DFT results

| Formula | Symmetry | Case | Theory | Remark | Result | measured |
|---|---|---|---|---|---|---|
| TiSiC2 | Cm | pressurized to 1.5 GPa | PBE | - | mean atomic volume 11.7 A^3/atom | - |
| Cd3Zn2S4Se | R3m | - | r2SCAN | - | computed lowest direct band-gap energy E_dir 1.064 eV | - |
| zinc-blende AlAs | F-43m | - | RPBE+D4 | - | ε∞ (isotropic average) 9.042; zero-frequency electronic refractive index (directional average) 3.007; birefringence (ne − no) 0.000 | electronic permittivity = 8.2 (zinc-blende), refractive index = 3.2 (sphalerite, at 540 nm) |
| Hf2TiSiO8 | I-4m2 | +2.4% uniaxial strain along [110] | PBEsol | - | cell length a 6.680 angstrom; lattice parameter c 6.125 angstrom; calculated density 6.820 g cm⁻³; mean nearest-neighbour distance 1.779 angstrom; largest Hf–ligand distance in the first coordination shell 2.325 angstrom; average strain perpendicular to the loading direction -0.877 % | - |
| SnSSe | Pc | - | r2SCAN | - | ΔE vs. I212121 order 1.357 meV per atom | - |
| IrPtSi2 | Pmn21 | +1% uniaxial strain parallel to [100] | PBE | - | mean atomic volume 14.9 A^3/atom | - |
| zinc(II) oxide | - | +1% strain along the [11-20] axis, no transverse cell relaxation | Tersoff (force field) | without LO-TO splitting | ω_max(Γ) 665 cm-1 | ZnO (P63mc): highest zone-centre phonon = 552 cm⁻¹ (the silent B1 mode, at 10 K, by inelastic neutron scattering, on a single crystal) |
| PbZnNCl | P3m1 | (0001) biaxial strain, ε = -3% | rev-vdW-DF2 | - | lattice strain perpendicular to the (0001) planes 1.253 % | - |
| ZrGeTe | P4/nmm | - | PBE+D3(BJ) | - | incompressibility 98 GPa | - |
| ZnLi | Pm-3m | - | PBEsol | - | cell length a 3.031 angstrom; calculated density 4.314 g cm⁻³; mean nearest-neighbour distance 2.625 angstrom | - |
| InNbS4 | R-3m | - | LDA | - | elastic tensor component C33 118.6 GPa; elastic tensor component C44 25.57 GPa | - |
| Mn3Co2O5 | R-3m | - | PBE | - | density of electronic states g(E) within roughly 0.2 eV on either side of the Fermi level 0.969 states/eV per atom; spin polarization ratio near the Fermi energy -26.58 %; maximum local spin moment 3.885 μB | - |